According to DFT-PBEsol, Zr5Sn [Cmmm] has a volume of 21.8 Å³/atom. At the PET-OMAD-S+D3(BJ) (machine-learned potential) level, tin carbide (SnC) [P4_2/mnm] shows a volume of 16.4 Å³/atom. At the HSE06+D3(BJ) level, HfSnS2Se2 [Cm] shows a volume of 23.2 Å³/atom. At the rVV10 level, TlSnSe3 [P-31m] shows a volume of 29.6 Å³/atom. According to DFT (LDA), molybdenum tetraphosphide (MoP4) [C2/m] has a volume of 15.8 Å³/atom. According to DFT-HSE06, Ca2PtCu3 [R-3m] has a volume of 17.9 Å³/atom. At the PET-MAD-S 1.6 (machine-learned potential) level, GaPSe3Te [P1] shows a volume of 28.5 Å³/atom. At the DFT-r2SCAN level, hexagonal InGaO3 shows a volume of 11.5 Å³/atom. In the lab, InGaO3 (P63/mmc) shows a volume of 11.42 Å³/atom (diffraction). According to DFT-r2SCAN, Ag2SnTe3 [Cmc2_1] has a volume of 33.7 Å³/atom. At the DFT (LDA) level, CaZnSbH [P3m1] shows a volume of 18.3 Å³/atom. At the DFT-r2SCAN level, RbKCaO2 [I4mm] shows a volume of 24.9 Å³/atom. According to DFT-HSE06, CuHg2GaTe2SeS [P1] has a volume of 27.4 Å³/atom. At the DFT-PBEsol level, AgAlSeS [Cc] shows a volume of 22.3 Å³/atom. At the DFT (LDA) level, NbO [Pm-3m] (+1% uniaxial strain along [111]) shows a volume of 12.4 Å³/atom. In the lab, unstrained NbO (Pm-3m) shows a volume of 12.44 Å³/atom (diffraction). According to BLYP, cadmium aluminum selenide (CdAl2Se4) [Cccm] has a volume of 27.5 Å³/atom. In experiments on CdAl2Se4 (I-4), the volume is 25.20 Å³/atom (diffraction). According to r2SCAN+rVV10, NaYIn2Br6 [R3] has a volume of 33.2 Å³/atom. According to GFN1-xTB (tight binding), lead diselenide (PbSe2) [I4/mcm] (uniaxial strain ∥ [100]: +0.75%) has a volume of 23.3 Å³/atom. At the PET-OMAD-S (machine-learned potential) level, B3As2Sb [I-4m2] shows a volume of 15.0 Å³/atom. At the PET-OMat-S (machine-learned potential) level, Ti4RuAlC2 [P-6m2] shows a volume of 13.4 Å³/atom. At the DFT-PBEsol level, Zr2Ti2PdPt3Si4 [Fmm2] shows a volume of 17.6 Å³/atom. According to DFT-PBEsol, Li4NCl [R-3m] ((0001) biaxial strain, ε = -1%) has a volume of 12.1 Å³/atom. According to SCAN+rVV10, platinum (Pt) (uniaxial strain ∥ [111]: +2%) has a volume of 14.8 Å³/atom. Experiment gives unstrained Pt (Fm-3m) a volume of 15.09 Å³/atom (diffraction). At the DFT-PBEsol level, In2BiSbSe4 [P2/m] shows a volume of 26.7 Å³/atom. According to rSCAN, cubic BaFeO3 [Pm-3m] (P = 3 GPa) has a volume of 12.0 Å³/atom. In the lab, BaFeO3 (R3m) at ambient pressure shows a volume of 13.08 Å³/atom (293 K, diffraction).